[hybrid DFT (HSE06)] Hg2Zn4S3Se3 (space group P3m1), -2% uniaxial strain along [0001]: calculated min. direct gap = 1.563 eV, E_strained − E_unstrained = 2.755 meV atom⁻¹, uniaxial stress (tension positive) = -1.855 GPa
[PET-MAD-S 1.6+D3(BJ) (machine-learned potential)] ZnMoN2 (space group P6_3/mmc): VRH shear modulus G = 135.1 GPa, E_Hill = 350.2 GPa, single-crystal elastic constant C11 = 566.4 GPa, single-crystal elastic constant C12 = 181.8 GPa, single-crystal elastic constant C13 = 148.3 GPa, single-crystal elastic constant C33 = 503.2 GPa
[DFT (r2SCAN)] MgYPt2 (space group P4/mmm): DOS within ~0.2 eV of EF = 0.317 states/eV per atom, mean carrier speed at the Fermi energy = 7.080 10⁵ m/s, direction-averaged Drude plasma frequency = 5.528 eV, in-plane Drude plasma frequency = 6.167 eV, orientation-averaged ρλ product = 15.73 10⁻¹⁶ Ω m², product of resistivity and electron mean free path in the ab plane = 12.87 10⁻¹⁶ Ω m²
[rVV10] Sr2MgAg (space group P4mm): V/N = 33 A^3/atom
[MACE-MPA-0 (machine-learned potential)] CuAu2Zn (space group P4/mmm) (remark: without LO-TO splitting): ω_max(Γ) = 166 1/cm
[DFT (PBEsol)] Li3PSe4 (space group P-43m): lowest Γ-point phonon frequency excluding acoustic modes (imaginary reported as negative) = 50.22 1/cm, direction-averaged optical dielectric constant = 3.210, orientationally averaged refractive index in the long-wavelength limit = 1.792, birefringence (ne − no) = 0.000
[DFT (LDA)] Li2GeSe3 (space group Cc): E_form = -0.8 eV atom⁻¹
[DFT (LDA)] V3Ag4 (space group P6/mmm): V/N = 15 A^3/atom
[hybrid DFT (HSE06)] Ca2MgN6C6O6 (space group R-3) (remark: without LO-TO splitting): ω_max(Γ) = 1614 1/cm
[hybrid DFT (HSE06)] TiV2CN2 (space group P-3m1), on the lattice of TiNb2CN2: DOS within ~0.2 eV of EF = 0.463 states/eV per atom
[vdW-DF2] Rb2NaInCl4 (space group P2/m), at the lattice parameters of Rb2NaInBr4: calculated electronic band gap = 3.2 eV
[hybrid DFT (HSE06)] AlB2-type TaB2, (10-10) biaxial strain, ε = +1.2%: V/N = 9 A^3/atom; vs expt.: unstrained TaB2 (P6/mmm): volume = 8.81 Å³/atom (diffraction)
[HSE12] ordered Ba2Sb0.5As0.5 (space group P4/mmm): calculated electronic band gap = 0.0 eV
[DFT (r2SCAN)] NbMoAl6 (space group P4/mmm): DOS within ~0.2 eV of EF = 0.420 states/eV per atom
[DFT (r2SCAN)] CaS2 (space group Cmcm): direction-averaged hole mass mh (harmonic mean) = 0.562 m_0
[PBEsol+D3(BJ)] Cs2K2Mg4SbAs3 (space group I4mm), (001) biaxial strain, ε = +0.75%: E_strained − E_unstrained = 0.491 meV atom⁻¹, direction-averaged in-plane stress σip (positive for tension) = 0.450 GPa